## Ti2NbVSe8 (Pmmm)
GGA-PBE results
volume: 22.8 Å³/atom

## Pb3Zr2S7 (I4/mmm)
PET-OMAD-S (machine-learned potential) results
volume: 24.4 Å³/atom

## GeS (R3m)
optB88-vdW results
volume: 21.8 Å³/atom
experiment: GeS (Pnma): volume = 20.48 Å³/atom (diffraction)

## CoCu (P-6m2), uniaxial strain ε = +0.8% along [11-20]
PET-OMat-S (machine-learned potential) results
volume: 11.4 Å³/atom

## LiTi2O4 spinel, (001)-plane biaxial strain: -0.75%
GGA-PBEsol results
volume: 10.3 Å³/atom
experiment: unstrained LiTi2O4 (Fd-3m): volume = 10.55 Å³/atom (diffraction)

## In2GaAlSb4 (P-4m2)
GGA-PBE results
volume: 33.2 Å³/atom

## Sn2ZrS5Se (P3m1)
rev-vdW-DF2 results
volume: 23.3 Å³/atom

## Ge2C3 (R3m), (0001)-plane biaxial strain: -2%
rVV10 results
volume: 11.3 Å³/atom